GLLB-SC predicts that YAgSTe in Pmm2 (-1% biaxial strain in the (001) plane) has a harmonic average of the effective mass of holes over crystal directions of 0.617 m₀.
r2SCAN meta-GGA predicts that TlSbI4 in Cmmm has a computed energy gap of 0.71 eV.
HSE06 hybrid DFT predicts that trigonal ordered InP0.5As0.5 in P3m1 has a computed energy gap of 0.67 eV.
DFT-LDA gives Sb4GaVO10 in Cm (remark: doubtful) a harmonic average of the effective mass of holes over crystal directions of 3.129 m₀.
DFT (PBE) gives rhombohedral ordered CdSn0.5Ge0.5O3 in R3 (external pressure of 12 GPa) a cell parameter a of 5.387 angstrom, a lattice constant c of 13.13 angstrom, a D_calc of 7.731 g/cm^3, an average distance from each atom to its closest neighbor of 1.969 angstrom, a shortest bond length from Sn to its first coordination sphere of 2.048 angstrom and a first-shell Sn bond distance (max.) of 2.049 angstrom.
revPBE gives trigonal Cd5HgS3Se3 in P3m1 a harmonic average of the effective mass of holes over crystal directions of 0.192 m₀.
DFT (PBEsol) gives tetragonal MnO4Sr2 in I4/mmm (uniaxial [110] strain of +1%) (remark: doubtful) an electron effective mass of 0.38 m₀.
DFT-LDA predicts that monoclinic H2Na2OS in Pm (uniaxial [001] strain of +1.6%) has a strain energy of 0.198 meV per atom and a σ_uniaxial (tensile > 0) of 0.329 GPa.
HSE06@PBE gives tetragonal ordered Cs0.5Rb0.5SnBr3 in P4/mmm a computed E_g (direct) of 0.950 eV.
r2SCAN meta-GGA gives InGa4AlSb6 in Cm a volume of 30.0 A^3/atom.
AM05 gives a sheet of In2SeS (remark: doubtful) an electron affinity (EA) of 4.22 eV.
r2SCAN meta-GGA predicts that trigonal C6Mo3NbW2 in P3m1 has a volume of 10.6 A^3/atom.
Experimentally, S2Sn (P-3m1) has an electronic permittivity of 5.7 (along c, infrared reflectivity). PBE+D3(BJ) predicts that berndtite (S2Sn) in P-3m1 has a lowest ω_opt(Γ) (< 0 if imaginary) of 199.6 1/cm and an average high-frequency dielectric constant of 8.056.
DFT (PBEsol) gives orthorhombic AgPtTa3W3 in Pmmm (remark: without LO-TO splitting) a maximum zone-center phonon frequency (no LO-TO splitting) of 212 1/cm.
revPBE predicts that La2FeBiO6 in R-3 (remark: not the ground state; doubtful: the gap is so narrow that the bands may be inverted) has a harmonic average of the effective mass of holes over crystal directions of 0.915 m₀.
Experiment gives unstrained O3SrTi (cubic perovskite, Pm-3m) a smallest direct gap of 3.75 eV (Γ-Γ). PBE0 predicts that cubic O3SrTi (ε_biax = +1.5% in the (111) plane, all other strains zero) has a computed E_g (direct) of 4.284 eV.
DFT (PBEsol) predicts that trigonal In4N8Sc3Y in P3m1 (under biaxial strain of -3% in the (11-20) plane) has an electron effective mass of 0.19 m₀.
In experiments on Ba3Zr2S7 (P42/mnm), the band gap is 1.28 eV (single crystal, 295 K, photoluminescence peak). HSEsol predicts that Ba3Zr2S7 in I4/mmm has a computed energy gap of 1.19 eV.
PBE+D3(BJ) gives rhombohedral Bi2InSbTe6 in R3m (under biaxial strain of +1.2% in the (0001) plane) a cell parameter a of 4.378 angstrom, a lattice constant c of 58.66 angstrom, a D_calc of 7.265 g/cm^3, an average distance from each atom to its closest neighbor of 3.052 angstrom, a shortest bond length from Te to its first coordination sphere of 2.928 angstrom and a first-shell Te bond distance (max.) of 3.248 angstrom.
Experimentally, AsGa (F-43m) has a Poisson's ratio of 0.24, a Vickers hardness of 7.5 GPa (sphalerite, 50 g load), a longitudinal speed of sound of 5.2 km/s (293 K), a transverse speed of sound of 3.35 km/s (single crystal, 300 K, piezoelectrically active shear mode) and a Debye temperature of 360 K (zinc blende, calorimetric). PBE+D3(BJ) predicts that zinc-blende AsGa has a Poisson's ratio (Voigt–Reuss–Hill average) of 0.244, a calculated Vickers hardness (empirical relation) of 6.325 GPa, a polycrystalline longitudinal sound velocity of 4.856 km/s, a speed of sound (shear waves, polycrystal) of 2.825 km/s and an elastic Debye temperature θ_D of 328.7 K.
MACE-MPA-0 (machine-learned potential) gives CsCl-type InPd a volume of 17.8 A^3/atom.
Experiment gives InN (F-43m) a highest zone-centre phonon of 457 cm⁻¹ (film, Raman scattering). r2SCAN meta-GGA gives rock-salt InN in Fm-3m (remark: without LO-TO splitting) a maximum zone-center phonon frequency (no LO-TO splitting) of 284 1/cm.
DFT-LDA gives a sheet of VS2 (+1.2% biaxial strain in its plane) (remark: doubtful) a density of electronic states g(E) within roughly 0.2 eV on either side of the Fermi level of 0.786 states/eV per atom and a highest spin moment of any atom of 0.000 μB.
MACE-MPA-0 (machine-learned potential) predicts that monoclinic AsGa2N in Cm (ε_biax = +1% in the (001) plane, all other strains zero) has a strain energy of 1.499 meV per atom and an average in-plane stress (σ_xx + σ_yy)/2 (tensile > 0) of 1.374 GPa.
DFT (PBEsol) gives hexagonal CuIr in P6_3/mmc an average Fermi velocity of 3.034 10⁵ m/s.
MACE-MPA-0 (machine-learned potential) predicts that InGa4N5 in I-4 has a bulk modulus K of 147 GPa.
As measured, GaLiSe2 (Pna21) has a density of 4.24 g/cm³ (single crystal, calculated from X-ray cell). DFT (PBE) gives orthorhombic GaLiSe2 in Ibam a D_calc of 3.701 g/cm^3, an average distance from each atom to its closest neighbor of 2.514 angstrom, a cell parameter a of 6.135 angstrom, a lattice constant b of 11.14 angstrom, a lattice constant c of 6.160 angstrom and an average distance from the Li site to the atoms in its nearest-neighbour shell of 3.024 angstrom.
DFT (PBE) predicts that triclinic ordered AlTa0.5Nb0.5N2O in P1 (uniaxial [100] strain of -0.8%) has a first-shell N bond distance (max.) of 1.972 angstrom and a mean ε_trans of 0.210 %.
PET-OMAD-S (machine-learned potential) predicts that high-temperature clinoenstatite (MgO3Si) (under uniaxial strain of +2% in the [010] direction, other dimensions fixed) has a strain energy of 2.042 meV per atom and a σ_uniaxial (tensile > 0) of 2.933 GPa.
In the lab, unstrained Ag5Pb2O6 (P-31m) shows a volume of 15.03 Å³/atom (diffraction). vdW-DF-C09 predicts that Ag5Pb2O6 in P-31m (-2.4% uniaxial strain along [0001]) has a volume of 15.2 A^3/atom.
rev-vdW-DF2 gives monoclinic FeSbTe4 in P2/m (shear strain of +3.6% between the [010] and [001] directions) a density of electronic states g(E) within roughly 0.2 eV on either side of the Fermi level of 0.579 states/eV per atom, a strain energy of 4.003 meV per atom and a shear stress of 1.326 GPa.
In experiments on unstrained CSi (6H, P63mc), the electron mass is 0.69 m_e. DFT (PBEsol) gives 6H-CSi in P6_3mc (uniaxial [0001] strain of -1.5%) (remark: doubtful: the k-points may have missed a band edge, or a crossing of bands) an electron effective mass of 0.43 m₀.